Calculated properties

Calculations on ScGa2 [P6/mmm] with HSE06 hybrid DFT (remark: without LO-TO splitting) yield a highest zone-center phonon frequency of 252 cm⁻¹.
Calculations on Sr2AuAs [Fm-3m] with B1WC yield a theoretical smallest direct gap of 1.225 eV.
With GW (G0W0@HSE06), we obtain for TlLi2AsBr6 [R-3, #148] a theoretical band gap of 4.00 eV.
With DFT (PBEsol), we obtain for GaHfS [P4/nmm, #129] a bulk modulus of 133 GPa.
With SOGGA, we obtain for Cu3WMg2 [P4/mmm, #123] a formation energy of 0.15 eV per atom.
With DFT (PBEsol), we obtain for CdPd2Ti [P4/mmm, #123] (remark: without LO-TO splitting) a highest zone-center phonon frequency of 226 cm⁻¹.
With r2SCAN meta-GGA, we obtain for Ru2O5 [C2/m, #12] a formation energy of -0.91 eV per atom.
Calculations on Zn4Cd2SeS5 [P1, #1] (+1% uniaxial strain along [001]) with r2SCAN meta-GGA yield a lattice constant a of 6.806 Å, a lattice constant b of 6.823 Å, a lattice constant c of 6.930 Å, a density of 4.578 g/cm³, a mean distance to the nearest neighbour of 2.377 Å and a shortest distance from S to its first shell of neighbours of 2.322 Å.
With HSE06 hybrid DFT, we obtain for CuZnYSi2 [I-4m2, #119] (remark: without LO-TO splitting) a highest zone-center phonon frequency of 483 cm⁻¹.
With BEEF-vdW, we obtain for lithium gallium sulfide [I-42d, #122] a mean electron effective mass of 0.39 electron masses.
Calculations on RbCsTe [P4/nmm, #129] with PBEsol+D3(BJ)-ATM (remark: without LO-TO splitting) yield a highest zone-center phonon frequency of 93 cm⁻¹.
Calculations on trigonal LN (+2% biaxial strain in the (0001) plane, other dimensions held) with r2SCAN meta-GGA yield a lowest optical phonon at the zone centre (negative if imaginary) of 146.1 cm⁻¹, a mean electronic relative permittivity of 4.811, a long-wavelength refractive index (mean over directions) of 2.193 and a birefringence (extraordinary less ordinary index) of -0.085. Experiment gives unstrained LiNbO3 (R3c) an electronic permittivity of 4.5 (single crystal, at 1060 nm, square of refractive index at 1.06 um), a refractive index of 2.2 (at 1550 nm) and a size of the birefringence of 0.09 (single crystal, at 589 nm).
With r2SCAN+rVV10, we obtain for SrLaPt2Sb2 [P-3m1] a formation energy of -1.21 eV per atom.
With Hartree-Fock, we obtain for MgCdSi2SbAs3 [P1] a theoretical band gap of 6.66 eV.
With DFT-LDA, we obtain for Al3Sc2 [P4/m, #83] a formation energy of -0.48 eV per atom.
Calculations on α-silver gallate [R-3m, #166] with r2SCAN meta-GGA yield a volume of 12.0 Å³ per atom. Experiment gives AgGaO2 (Pna21) a volume of 13.59 Å³/atom (293 K, diffraction).
Calculations on NiCu2Ta4 [Cmmm, #65] with SevenNet-l3i5 (machine-learned potential) yield a highest zone-centre vibration of the computed cell of 310.0 cm⁻¹ and an energy of mixing from Ta4Cu3 and Ta4Ni3 in the P6/mmm structure of -3.519 meV/atom.
With DFT-LDA, we obtain for PdAgO2 [P63/mmc] a density of states within about 0.2 eV of the Fermi level of 0.700 states/eV per atom.
With optB86b-vdW, we obtain for SnZrS4 [P2/m, #10] a theoretical band gap of 0.00 eV.
Calculations on SnAgLa [F-43m, #216] with PET-OMAD-S (machine-learned potential) yield a bulk modulus of 66 GPa.
With r2SCAN+rVV10, we obtain for IrAsO4 [I41md, #109] a density of states within about 0.4 eV of the Fermi level of 0.291 states/eV per atom, a spin polarisation near the Fermi level of -6.38 % and a largest spin moment on one atom of 0.045 μB.
With HSE06 hybrid DFT, we obtain for BaCaO2 [P4/mmm] a theoretical smallest direct gap of 3.528 eV.
With DFT (PBEsol), we obtain for Y2LuAuZn2 [P-3m1] (remark: without LO-TO splitting) a highest zone-center phonon frequency of 173 cm⁻¹.
Calculations on MnK2Cl4Br2 [I4/mmm, #139] (-1.2% biaxial strain in the (001) plane) with DFT (PBEsol) yield a largest spin moment on one atom of 2.815 μB, an energy relative to the unstrained cell of 0.538 meV/atom and a mean in-plane stress, positive in tension of -0.285 GPa.